Simulation summary

With DFT-PBE, we obtain for the (101) face of tetragonal WIr [P4/mmm, #123] a γ<sub>surf</sub> of 2.70 J/m2.
With DFT (r2SCAN), we obtain for the (105) face of orthorhombic Hf<sub>2</sub>ZrBe<sub>4</sub>H [Imm2, #44] a γ<sub>surf</sub> of 2.10 J/m2.
With DFT-PBE, we obtain for the (111) face of cubic LuIn<sub>3</sub> [Pm-3m, #221] a WF of 3.95 eV.
With DFT (r2SCAN), we obtain for orthorhombic SrBe<sub>2</sub>Si<sub>2</sub>O<sub>7</sub> [Pmn2<sub>1</sub>, #31] a density ρ of 3.56 g cm⁻³, a signed distance to the hull of all other phases (positive above) of -8 meV/atom and a cohesive energy of the solid of 6.35 eV atom⁻¹.
Calculations on the (311) face of cubic TiPdPb [F-43m, #216] with r²SCAN+rVV10 (remark: may be polar) yield a γ<sub>surf</sub> of 1.59 J/m2.
With r²SCAN+rVV10, we obtain for K2PtF6 [P42/m] an E<sub>f</sub> of -2.35 eV atom⁻¹. Experiment gives K2PtF6 (P-3m1) a formation enthalpy of -2055 kJ/mol (at 298 K, by solution calorimetry).
Calculations on CsAu3Sn4 [P-3m1] with DFT-PBE yield a net magnetic moment μ of 0.00 μ_B/atom.
With DFT (r2SCAN), we obtain for tetragonal Cu<sub>2</sub>WTe<sub>4</sub> [I-42m, #121] a net magnetic moment μ of 0.00 μ_B/atom.